{"compound": "Cu₇Ni", "space_group": "Fm3̄m, No. 225", "method": "r2SCAN", "cell volume per atom [Å³ per atom]": 11.3}
{"compound": "CuTeBr", "space_group": "P4₁22, No. 91", "method": "optB86b-vdW", "net magnetic moment μ [μB/atom]": 0.00}
{"compound": "FeRbO₂", "space_group": "P2₁2₁2₁, No. 19", "method": "r2SCAN+U", "largest atom-resolved magnetic moment [μ_B]": 3.67, "magnetization [T]": 0.00, "energy advantage of parallel spin alignment over the best alternative arrangement [meV per magnetic atom]": -327, "expt.": "FeRbO2 (Pbca): ordered moment = 3.925 μB (for Fe, neutron powder diffraction)"}
{"compound": "GaAlB₂O₆", "space_group": "R3̄, No. 148", "method": "HSE06", "calculated minimum direct energy gap [eV]": 7.06, "calculated band gap including spin-orbit coupling [eV]": 7.06, "mass per unit volume [g/cm³]": 4.33, "energy relative to competing phases [meV/atom]": 12}
{"compound": "Ag2ZnIn7", "space_group": "I4/mmm", "method": "r2SCAN, for the best-conducting or the mean polarisation", "lowest plasmon energy for the electric field along the most conductive direction or averaged over directions [eV]": 10.75}
{"compound": "Sc₂Ge₂O₇", "space_group": "Fd3̄m, No. 227", "method": "HSE06", "calculated minimum direct energy gap [eV]": 5.74, "calculated band gap including spin-orbit coupling [eV]": 5.63}
{"compound": "Pd₆Ca₂C", "space_group": "Fm3̄m, No. 225", "method": "r2SCAN", "ρ(300 K) [micro-ohm cm]": 31.2}
{"compound": "Be8BAsSe2S6", "space_group": "P3m1", "method": "r2SCAN", "net magnetic moment μ [μB/atom]": 0.00}
{"compound": "Ba₃Si₄P₆", "space_group": "P2₁/m, No. 11", "method": "r2SCAN", "electron-phonon coupling strength calculated with r2SCAN at a hole concentration of 0.1 per atom": 0.54, "logarithmic average frequency of the Eliashberg function α²F(ω) from r2SCAN with 0.1 doped holes per atom [meV]": 9.5, "r2SCAN-based critical temperature for superconductivity in anisotropic theory under p-type doping of 0.1 holes per atom [K]": 1.5, "superconducting Tc at 0.1 holes/atom (r2SCAN) [K]": 1.4}
{"compound": "WK₂OF₆", "space_group": "Cm, No. 8", "system": "(021) surface", "method": "r2SCAN+U+rVV10", "γ_surf [J m⁻²]": 0.21}
{"compound": "Cs2AuPO4", "space_group": "C2/m", "method": "r2SCAN", "cell volume per atom [Å³ per atom]": 22.6}
{"compound": "AuCu₃O₂", "space_group": "I4₁32, No. 214", "method": "r2SCAN+U", "net magnetic moment μ [μB/atom]": 0.00}